{"formula": "ordered Mg0.5Zn0.5Sr", "sg": "Fm-3m", "xc": "HSE06", "remark": "without LO-TO splitting", "highest phonon wavenumber at q = 0 (without LO–TO splitting) [cm-1]": 164}
{"formula": "TiGeO4", "sg": "Cmmm", "case": "+1.5% uniaxial strain along [001]", "xc": "r²SCAN", "maximum distance from O to its first-shell neighbors [angstrom]": 1.982, "average transverse strain [%]": -0.482}
{"formula": "In2NAs", "sg": "P-4m2", "case": "-2.4% biaxial strain in the (001) plane, other dimensions held", "xc": "v2-sregTM", "DOS within ~0.2 eV of E_F [states/eV per atom]": 0.194, "⟨v_F⟩ [10⁵ m/s]": 2.975}
{"formula": "VPt2", "sg": "I4/mmm", "experiment": "VPt2 (Immm): volume 14.39 Å³/atom (diffraction)", "xc": "r²SCAN-L", "volume [Å³ per atom]": 15}